Calculated properties

compound; symmetry; system; theory; result; observed
AgPdSn₂; P3̄m1; -; MACE-MPA-0 (machine-learned potential); "shear modulus (VRH average) 15.60 GPa; aggregate Young's modulus Y (VRH) 43.24 GPa; second-order elastic constant C11 77.16 GPa; second-order elastic constant C12 62.04 GPa; second-order elastic constant C13 42.66 GPa; second-order elastic constant C33 120.9 GPa"; -
RuSe2; Pa-3; at 6 GPa; PET-OMAD-S (machine-learned potential); "shear modulus (VRH average) 109.8 GPa; aggregate Young's modulus Y (VRH) 272.6 GPa; second-order elastic constant C11 360.2 GPa; second-order elastic constant C12 82.93 GPa; second-order elastic constant C44 93.95 GPa; ν (Hill average) 0.241"; -
InGaN2; P3m1; -; PBEsol; "shear modulus (VRH average) 71.31 GPa; aggregate Young's modulus Y (VRH) 185.6 GPa; second-order elastic constant C11 251.2 GPa; second-order elastic constant C12 108.3 GPa; second-order elastic constant C13 93.97 GPa"; -
TaP; I41md; -; PBEsol; "shear modulus (VRH average) 125.3 GPa; aggregate Young's modulus Y (VRH) 315.9 GPa; second-order elastic constant C11 375.3 GPa; second-order elastic constant C12 181.0 GPa; second-order elastic constant C13 144.6 GPa; second-order elastic constant C33 307.3 GPa"; -
LiBC; P6₃/mmc; uniaxial strain ∥ [11̄00]: -0.5%; PBEsol; "shear modulus (VRH average) 136.7 GPa; aggregate Young's modulus Y (VRH) 318.8 GPa; E(ε) − E(0) 0.415 meV atom⁻¹; longitudinal stress in uniaxial tension (+) or compression (−) -3.247 GPa; ν (Hill average) 0.166"; -
MgGeO₃; R3̄c; -; PET-MAD-S 1.6 (machine-learned potential); "shear modulus (VRH average) 66.45 GPa; aggregate Young's modulus Y (VRH) 165.9 GPa; second-order elastic constant C11 260.8 GPa; second-order elastic constant C12 96.88 GPa; second-order elastic constant C13 46.77 GPa; second-order elastic constant C33 146.0 GPa"; -
LiRuAl₂; Fm3̄m; -; PET-OMAD-S (machine-learned potential); "shear modulus (VRH average) 56.08 GPa; aggregate Young's modulus Y (VRH) 145.2 GPa; second-order elastic constant C11 150.8 GPa; second-order elastic constant C12 101.1 GPa; second-order elastic constant C44 95.82 GPa; ν (Hill average) 0.294"; -
HfZr2CN2; P3m1; -; PET-MAD-S 1.6 (machine-learned potential); "shear modulus (VRH average) 147.0 GPa; aggregate Young's modulus Y (VRH) 357.3 GPa; second-order elastic constant C11 397.8 GPa; second-order elastic constant C12 103.4 GPa; second-order elastic constant C13 128.2 GPa; second-order elastic constant C33 366.0 GPa"; -
LiRuGa₂; Fm3̄m; -; PET-OMAD-S (machine-learned potential); "shear modulus (VRH average) 37.36 GPa; aggregate Young's modulus Y (VRH) 101.4 GPa; second-order elastic constant C11 131.5 GPa; second-order elastic constant C12 111.4 GPa; second-order elastic constant C44 82.44 GPa; ν (Hill average) 0.357"; -
ordered AlAs₀.₂₅P₀.₇₅; P4̄3m; -; GFN1-xTB (tight binding); "shear modulus (VRH average) 35.29 GPa; aggregate Young's modulus Y (VRH) 90.62 GPa; maximum zone-centre vibrational frequency of the computational cell 380.5 cm^-1; ΔE_mix vs. F4̄3m AlP and F4̄3m AlAs -21.69 meV atom⁻¹; ν (Hill average) 0.284; hardness (Vickers, empirical estimate) 5.328 GPa"; -
WVC₂; P6̄m2; -; PET-OMAD-S (machine-learned potential); "shear modulus (VRH average) 115.0 GPa; aggregate Young's modulus Y (VRH) 303.0 GPa; ν (Hill average) 0.317; polycrystalline longitudinal elastic wave velocity vl 6.699 km s⁻¹; shear sound speed (polycrystalline) 3.467 km s⁻¹; Debye characteristic temperature from elastic data 516.0 K"; -
layered LiRhO₂; -; -; PBEsol; "shear modulus (VRH average) 51.35 GPa; aggregate Young's modulus Y (VRH) 136.4 GPa; second-order elastic constant C11 261.1 GPa; second-order elastic constant C12 122.8 GPa; second-order elastic constant C13 76.82 GPa"; -
In₂AlSbAs₂; I4̄m2; -; PET-OMAD-S (machine-learned potential); "shear modulus (VRH average) 23.17 GPa; aggregate Young's modulus Y (VRH) 60.43 GPa; second-order elastic constant C11 86.46 GPa; second-order elastic constant C12 26.29 GPa; second-order elastic constant C13 41.50 GPa; second-order elastic constant C33 71.24 GPa"; -
rutile GeO₂; P4₂/mnm; biaxial ε∥ = -1.5%, (001) plane; PBEsol; "shear modulus (VRH average) 137.5 GPa; aggregate Young's modulus Y (VRH) 350.4 GPa; second-order elastic constant C11 329.3 GPa; second-order elastic constant C12 215.7 GPa; second-order elastic constant C13 184.9 GPa"; "unstrained GeO2 (P42/mnm): C11 = 337.2 GPa (single crystal, ultrasonics), C12 = 188.2 GPa (single crystal, ultrasonics); unstrained GeO2 (rutile structure, P42/mnm): C13 = 187.4 GPa (298 K); unstrained GeO2 (tetragonal, P42/mnm): shear modulus = 150 GPa, Young's modulus = 378 GPa"
Y2MgB6; R-3m; -; PET-OMAD-S (machine-learned potential); "shear modulus (VRH average) 130.5 GPa; aggregate Young's modulus Y (VRH) 303.5 GPa; maximum zone-centre vibrational frequency of the computational cell 683.2 cm^-1; ΔE_mix vs. P6/mmm YB₂ and P6/mmm MgB₂ 28.69 meV atom⁻¹; ν (Hill average) 0.163; polycrystalline longitudinal elastic wave velocity vl 8.565 km s⁻¹"; -
L10 PtZn; -; under 2.5 GPa pressure; PET-OMAD-S (machine-learned potential); "shear modulus (VRH average) 70.94 GPa; aggregate Young's modulus Y (VRH) 190.3 GPa; second-order elastic constant C11 320.3 GPa; second-order elastic constant C12 122.5 GPa; second-order elastic constant C13 167.9 GPa; second-order elastic constant C33 243.3 GPa"; -